Computed values

At the optB86b-vdW level, stannous chloride [Amm2] shows an enthalpy of formation of -1.20 eV per atom. When SnCl2 (Pnma) is measured, the formation enthalpy is -325.1 kJ/mol (298 K, tabulated standard enthalpy of formation).
According to r2SCAN, KFeTi2O6 [Imm2] has an enthalpy of formation of -2.74 eV per atom.
According to r2SCAN, KLu2F7 [Cmmm] has an enthalpy of formation of -4.13 eV per atom.
At the r²SCAN+rVV10 level, ZnFeSn6O8 [F-43m] shows an enthalpy of formation of -1.48 eV per atom.
According to r2SCAN, LiBa2Fe2N3 [C2/c] has an enthalpy of formation of -0.65 eV per atom.
According to r²SCAN+rVV10, CuZn2GaSe4 [P-42c] has an enthalpy of formation of -0.69 eV per atom.
According to PBE, LuBiO4 [P2/c] has an enthalpy of formation of -1.95 eV per atom.
According to r²SCAN+rVV10, Fr2CsAgAt4 [I-42m] has an enthalpy of formation of -1.17 eV per atom.
According to r²SCAN+U, Rb2TiVCl6 [P-3m1] has an enthalpy of formation of -1.97 eV per atom.
According to r2SCAN, iron orthosilicate [R3m] has an enthalpy of formation of -2.04 eV per atom. In the lab, Fe2SiO4 (Pnma) shows a formation enthalpy of -343.7 kcal/mol (298 K).
According to r2SCAN, Ba2ZnAlSi2 [P-6m2] has an enthalpy of formation of -0.46 eV per atom.
According to HSEsol, silver bismuth selenide [P-3m1] has an enthalpy of formation of -0.29 eV per atom.
According to r²SCAN+rVV10, Mn2O(PO4) [C2/c] has an enthalpy of formation of -2.29 eV per atom.
According to r²SCAN+rVV10, cesium hafnium bromide [P-3m1] has an enthalpy of formation of -1.91 eV per atom. When Cs2HfBr6 (Fm-3m) is measured, the formation enthalpy is -1793 kJ/mol (298 K).
At the r²SCAN+rVV10 level, Cs2TlInCl6 [Fm-3m] shows an enthalpy of formation of -1.82 eV per atom.
At the r²SCAN+U level, LiCoP3O9 [P212121] shows an enthalpy of formation of -2.35 eV per atom.
According to r2SCAN, Ba4InNbO8 [P4/nmm] has an enthalpy of formation of -2.88 eV per atom.
According to r2SCAN, Zn3W5N8 [R3m] has an enthalpy of formation of -0.24 eV per atom.
At the r2SCAN level, MnPdF5 [P-1] shows an enthalpy of formation of -2.17 eV per atom.
At the PBE level, Ir2TaGa [P63/mmc] shows an enthalpy of formation of -0.50 eV per atom.
At the r²SCAN+U level, Rb2PaTaO6 [Fm-3m] shows an enthalpy of formation of -3.19 eV per atom.
According to r2SCAN, Re5Os3Pd4 [P3m1] (spin-paired calculation) has an enthalpy of formation of -0.03 eV per atom.
According to HSE06, Na2GeVO5 [P4/nmm] has an enthalpy of formation of -2.13 eV per atom.
At the r2SCAN level, inverse spinel Mn2FeO4 [Imma] shows an enthalpy of formation of -1.92 eV per atom.
At the r2SCAN level, sodium hexafluorophosphate [P63/m] shows an enthalpy of formation of -2.95 eV per atom.
At the r²SCAN+rVV10 level, BaAgO2(NO3) [C2221] shows an enthalpy of formation of -1.13 eV per atom.
According to r2SCAN, RbLi3BeO3 [Aem2] has an enthalpy of formation of -2.10 eV per atom.
According to r2SCAN, ScOsBe2B2 [Cmmm] (spin-paired calculation) has an enthalpy of formation of -0.30 eV per atom.
According to r²SCAN+rVV10, Ruddlesden-Popper Sr2HfO4 [I4/mmm] has an enthalpy of formation of -3.49 eV per atom.
According to HSEsol, K2BrCl [Cmc21] has an enthalpy of formation of -1.97 eV per atom.
At the r2SCAN level, CaAuBi [P63mc] shows an enthalpy of formation of -0.78 eV per atom.
At the r²SCAN+rVV10 level, Te2Se [P1] shows an enthalpy of formation of 0.00 eV per atom.